1T-TaS2 in P-3m1, trigonal
functional: HSE06+D3(BJ)
mean atomic volume: 18 A^3/atom
observed: TaS2 (Fmm2): volume 35.06 Å³/atom (diffraction)

Bi2RuFeO6 in P4/mmm, tetragonal, at 20 GPa
functional: r²SCAN
mean density of states in a window of roughly ±0.2 eV centred on EF: 0.251 states/eV per atom
DOS spin polarization near EF: -46.01 %
max. atomic spin moment ms: 3.860 μB

C10H16N2O2 in P-1, at 0.5 GPa
functional: r2SCAN+D3(BJ)
mean atomic volume: 8 A^3/atom
observed: C10H16N2O2 (P-1) at ambient pressure: volume 8.25 Å³/atom (150 K, diffraction)

LiYbTe2 in Fd-3m, cubic
functional: HSE06
remark: doubtful: two programs disagree under PBEsol; 4f levels left out
calculated E_gap: 1.6 eV

Cd2TeCl2 in P-3m1, trigonal
functional: PBEsol+D3(BJ)
calculated E_gap: 0.0 eV

Ti3Ga in Cmcm, on the lattice of Ti3Pb
functional: BEEF-vdW
remark: doubtful: the average over energy may be far from the value at the Fermi level itself, and can even change the other way
mean density of states in a window of roughly ±0.2 eV centred on EF: 1.121 states/eV per atom

Pb2Cd3SnS6 in P3m1, trigonal
functional: PBEsol
formation energy: -0.5 eV per atom

Sc6TeO4 in C2/m, monoclinic
functional: PBEsol
mean atomic volume: 14 A^3/atom